Crystal; Space group; System; Functional; Remark; Result; measured
LaYSbAs; R3m; -; r2SCAN; -; cell volume per atom 29.8 Å³/atom; -
NiAgIr₆; P4/mmm; -; HSE12s; doubtful: the run may have ended in a false, metastable or unconverged electronic or spin state; cell volume per atom 14.1 Å³/atom; -
La₄BiAs₂Te; P-1; -; PET-OMat-S (machine-learned potential); -; "Voigt–Reuss–Hill shear modulus 30.64 GPa; Hill Young's modulus E_H 78.04 GPa; maximum zone-centre vibrational frequency of the computational cell 155.4 cm^-1; E − E(P2/m ordering) 32.29 meV/atom; Poisson's ratio ν_H in the Hill approximation 0.274; longitudinal wave speed c_L in a polycrystal 3.845 km/s"; -
MgHgTe2; Pmn21; +1.5% uniaxial strain along [010]; rSCAN; -; electron effective mass 0.10 m_0; -
TaNb2Ni2Al7; Cm; -; PBEsol; -; density of states within about 0.4 eV of the Fermi energy 0.611 states/eV per atom; -
HgN3; P21/c; at 0.5 GPa; rev-vdW-DF2; -; theoretical lowest direct bandgap 2.293 eV; -
Fr₃KBr₄; Cmmm; -3% uniaxial strain along [010]; PBEsol; -; theoretical lowest direct bandgap 3.714 eV; -
MgCuHfO₄; Imma; -; MACE-MPA-0 (machine-learned potential); -; E_f -2.45 eV atom⁻¹; -
CaZrN₂; R-3m; -; r2SCAN; -; "elastic modulus C33 349.9 GPa; elastic modulus C44 116.3 GPa; Poisson's ratio ν_H in the Hill approximation 0.196; longitudinal wave speed c_L in a polycrystal 8.416 km/s; transverse acoustic velocity v_T in polycrystalline form 5.174 km/s; Debye temperature from elastic constants 717.9 K"; -
CdZrF₆; Cmme; -; r2SCAN; doubtful: two programs disagree under PBEsol; "E_onset (α = 10 μm⁻¹) 6.752 eV; k at 193 nm 0.047"; -
V₂Au; C2/m; +0.5% biaxial strain in the (100) plane; HSE06; -; cell volume per atom 14.6 Å³/atom; -
V₅S₄; I4/m; +2.4% biaxial strain in the (100) plane; r2SCAN; doubtful; E_strained − E_unstrained 10.98 meV/atom; -
Mn₂Ag₂AsS₆; C2/c; -; MACE-MPA-0 (machine-learned potential); -; maximum zone-centre vibrational frequency of the computational cell 306.7 cm^-1; -
C8H8Br4; P21/c; at 1 GPa; HSE06+D3(BJ); -; "theoretical lowest direct bandgap 4.543 eV; hole eff. mass (directional harmonic avg.) 1.325 m_0"; -
La₂PdPtGe₂N₂; P-4m2; -1.6% uniaxial strain along [110]; r2SCAN; -; "density of states within about 0.2 eV of the Fermi energy 0.387 states/eV per atom; E_strained − E_unstrained 1.679 meV/atom; stress along the uniaxial loading direction (positive for tension) -2.077 GPa"; -
MgCdZn₄S₂Se₄; P1; -; r2SCAN; -; cell volume per atom 23.1 Å³/atom; -
weberite-type Ag₂Te₂O₇; -; +0.75% biaxial strain in the (001) plane; MACE-MPA-0 (machine-learned potential); -; "E_strained − E_unstrained 0.866 meV/atom; direction-averaged in-plane stress σ_ip (positive for tension) 1.371 GPa"; -
InBiSi2O7; C2; -; r2SCAN; -; E_f -2.41 eV atom⁻¹; -
MgAu₂Ga; Fm-3m; -; PET-OMat-S (machine-learned potential); -; E_f -0.39 eV atom⁻¹; -
MoBr4; C2/m; -0.8% uniaxial strain along [001]; HSE06; -; theoretical E_g 0.00 eV; -
Ca₂Ta₂O₇; Fd-3m; +0.8% uniaxial strain along [111]; r2SCAN; -; "hole eff. mass (directional harmonic avg.) 1.708 m_0; E_strained − E_unstrained 0.651 meV/atom; stress along the uniaxial loading direction (positive for tension) 2.269 GPa"; -
ordered In₀.₂Al₀.₈As₀.₈Sb₀.₂; I-4m2; -; HSE06; -; theoretical E_g 1.64 eV; -
NbW₂S₅Se; P3m1; -; HSE06; -; density of states within about 0.2 eV of the Fermi energy 0.329 states/eV per atom; -
CS₂; P4₂/mnm; at 1.5 GPa; r2SCAN+D3(BJ); -; "ρ 1.838 g/cm^3; average nearest-neighbour interatomic distance 1.548 Å; d_min(C–any atom) 1.548 Å"; CS2 (phase not stated) at ambient pressure: density = 1.5539 g/cm³ (157.5 K)
thiourea phase I (CH₄N₂S); -; -; GW (G₀W₀@HSE06); -; theoretical E_g 6.33 eV; -
MnIr2Sn; Fm-3m; on the lattice of MnIr2Ga; PBEsol; -; largest atomic spin magnetic moment 3.573 Bohr magnetons; -
C29H23OP; Cc; -; rVV10; -; "a-axis length 15.61 Å; lattice constant b 9.664 Å; c lattice constant 15.04 Å; ρ 1.285 g/cm^3; average nearest-neighbour interatomic distance 1.150 Å; cell angle beta (conventional cell) 107.6 degrees"; a = 15.88, b = 9.954, c = 15.133 Å (single crystal, 273 K, single-crystal X-ray diffraction, on the paper's own axes)
Lu₂Pt₂In; P4/mbm; on the lattice of Y2Pt2In; SevenNet-0 (machine-learned potential); -; "elastic modulus C44 26.04 GPa; Poisson's ratio ν_H in the Hill approximation 0.373; longitudinal wave speed c_L in a polycrystal 2.974 km/s; transverse acoustic velocity v_T in polycrystalline form 1.337 km/s; Debye temperature from elastic constants 159.1 K"; -
cubic perovskite LaFeO₃; -; -; LAK; -; total magnetic moment per atom 0.94 Bohr magnetons per atom; LaFeO3 (orthorhombic perovskite, Pnma): saturation moment per atom = 0.0088 μB (single crystal, in a saturating field, weak ferromagnetic moment of canted antiferromagnet)
Y3Ni4As4; Immm; -; PBEsol; -; Debye temperature from elastic constants 393.2 K; -
Cs₂IrF₆; Fm-3m; +3% biaxial strain in the (111) plane, other dimensions held; CHGNet 0.3.0 (machine-learned potential); -; "E_strained − E_unstrained 3.155 meV/atom; direction-averaged in-plane stress σ_ip (positive for tension) 0.728 GPa"; -
TiVMo₂O₆; R3; +2% uniaxial strain along [0001]; mBEEF; -; "density of states within about 0.2 eV of the Fermi energy 0.272 states/eV per atom; largest atomic spin magnetic moment 1.707 Bohr magnetons"; -